Calculated properties

SevenNet-l3i5 (machine-learned potential) gives GaAl₇Au₄ (P4̄3m) a bulk modulus K of 96 GPa. DFT-r2SCAN predicts that B1 indium mononitride has a bulk modulus K of 186 GPa. As measured, it has a bulk modulus of 170 GPa. MACE-MPA-0 (machine-learned potential) predicts that AlIn3Sb3N (R3m) has a bulk modulus K of 51 GPa. MACE-MPA-0 (machine-learned potential) predicts that Y2FeCo3B4 (C222) has a bulk modulus K of 147 GPa. DFT-PBE predicts that Ge₃SnSi₂N₈ (R3̄m) has a bulk modulus K of 226 GPa. MACE-MPA-0 (machine-learned potential) gives Zn₄TeSeS₂ (P4̄2m) a bulk modulus K of 56 GPa. PET-MAD-S 1.6+D3(BJ) (machine-learned potential) predicts that BiAs₃SeTe₅ (Cm) has a bulk modulus K of 25 GPa. DFT-PBEsol gives AlGa₂In₂As₅ (R3m) a bulk modulus K of 63 GPa. DFT-PBEsol predicts that NbTaNa₂O₆ (P4/mmm) has a bulk modulus K of 201 GPa. PET-OMAD-S (machine-learned potential) predicts that rock-salt lutetium monosulfide (Fm3̄m) has a bulk modulus K of 117 GPa. SevenNet-l3i5 (machine-learned potential) predicts that Pd₃CuZr₃Si₂ (P6̄2m) has a bulk modulus K of 149 GPa. PET-OMat-S (machine-learned potential) gives Mg₂SiGeP₄ (I4̄) a bulk modulus K of 67 GPa. DFT-PBE predicts that ZnMg (Pmma) has a bulk modulus K of 49 GPa. MACE-MPA-0+D3(BJ) (machine-learned potential) gives ZnCdSiO₄ (I2₁2₁2₁) a bulk modulus K of 104 GPa. DFT (LDA) predicts that copper indium selenide (CuInSe₂) (P4̄m2) has a bulk modulus K of 69 GPa. In experiments on CuInSe2 (chalcopyrite, I-42d), the bulk modulus is 48 GPa. MACE-MPA-0 (machine-learned potential) predicts that Ga₈CaBa (Cmmm) has a bulk modulus K of 42 GPa. Stillinger-Weber (force field) predicts that ZnCd4SSe2Te2 (Cm) has a bulk modulus K of 53 GPa. PET-OMAD-S (machine-learned potential) gives In3Ga3P3SbAs2 (Cm) a bulk modulus K of 59 GPa. DFT-PBEsol predicts that Ni2AlAs (Pmc21) has a bulk modulus K of 146 GPa. DFT-PBE predicts that B2NP (P3m1) has a bulk modulus K of 214 GPa. PBE+D3(BJ) predicts that ZrSnS4 (P2/m) has a bulk modulus K of 35 GPa. PET-OMAD-S (machine-learned potential) predicts that ZnLiPTeSe₃ (P1) has a bulk modulus K of 23 GPa. PET-OMat-S (machine-learned potential) gives AlGa₃In₂N₆ (P3m1) a bulk modulus K of 148 GPa. PET-OMat-S (machine-learned potential) predicts that In₃AlP₂AsSb (Pmm2) has a bulk modulus K of 53 GPa.